Computed values

## Mg₃SSe₂ [P-6m2, hexagonal]
PET-OMat-S+D3(BJ) (machine-learned potential) results
volume: 19.3 Å³/atom

## SrBaOSe [P4/mmm, tetragonal]
SevenNet-l3i5 (machine-learned potential) results
volume: 27.7 Å³/atom

## CdNi₃Ge₄O₈ [Pm, monoclinic]
GGA-PBE results
remark: not the ground state
volume: 14.3 Å³/atom

## Sn3S2Se [P-3m1]
MACE-MPA-0 (machine-learned potential) results
volume: 26.0 Å³/atom

## Pd5Ge2Si3 [C2/m], at 4 GPa
PET-OMAD-S (machine-learned potential) results
volume: 15.0 Å³/atom

## TaVCSi [R3m, rhombohedral], -1% strain applied along the [0001] axis
GGA-PBE results
volume: 12.9 Å³/atom

## GaAlNP [P3m1]
GGA-PBEsol results
volume: 15.0 Å³/atom

## TiNb5W2C4 [Pm]
AM05 results
volume: 13.2 Å³/atom

## Na₂HPO₄ [P2₁, monoclinic], -1% strain applied along the [010] axis
PET-OMat-S (machine-learned potential) results
volume: 11.9 Å³/atom

## PbLi₈O₆ [R-3, rhombohedral], +0.8% strain applied along the [0001] axis
SevenNet-0+D3(BJ) (machine-learned potential) results
volume: 9.1 Å³/atom
experimental value: unstrained PbLi8O6 (R-3): volume = 9.24 Å³/atom (diffraction)

## Pt₅W₂Ta₃ [P4/mmm, tetragonal]
DFT-LDA results
volume: 15.3 Å³/atom

## ordered MoS₀.₅SeTe₀.₅ [P3m1, trigonal], (0001) plane strained biaxially by -0.8%
MACE-MPA-0+D3(BJ) (machine-learned potential) results
volume: 20.3 Å³/atom

## InGa₂As₃ [P3m1, trigonal]
PET-OMAD-S+D3(BJ) (machine-learned potential) results
volume: 23.8 Å³/atom

## AlTa [P4/mmm, tetragonal], +2% strain applied along the [001] axis
PET-OMat-S (machine-learned potential) results
volume: 16.9 Å³/atom

## ZrAl₂SrO₆ [P4/mmm, tetragonal]
r²SCAN results
volume: 10.0 Å³/atom

## ordered SrHf₀.₅Zr₀.₅O₃ [Fm-3m, cubic], under an applied pressure of 5 GPa
GGA-PBE results
volume: 13.9 Å³/atom

## CsCrP2Se7 [C2], at 0.5 GPa
PET-OMat-S (machine-learned potential) results
volume: 30.4 Å³/atom

## ordered Sn₁.₅Ge₀.₅SiN₄ [Imm2, orthorhombic]
GGA-PBEsol results
volume: 11.0 Å³/atom

## Ti₃HfC₃N [R3m, rhombohedral], (0001) plane strained biaxially by -1.5%
GGA-PBEsol results
volume: 10.1 Å³/atom

## tetragonal SrC₂
GGA-PBE results
volume: 19.3 Å³/atom
experimental value: volume = 19.09 Å³/atom (diffraction)

## CuAg₂Co [Ama2, orthorhombic], -2% strain applied along the [010] axis
GGA-PBEsol results
volume: 13.9 Å³/atom

## ordered Sn₀.₆₂₅Ge₀.₃₇₅O [Cm, monoclinic]
rVV10 results
volume: 17.4 Å³/atom

## AlCuHf [F-43m, cubic]
PET-OMat-S (machine-learned potential) results
volume: 17.9 Å³/atom

## K₃SbTe₄ [R3c, rhombohedral]
GGA-PBE results
volume: 40.7 Å³/atom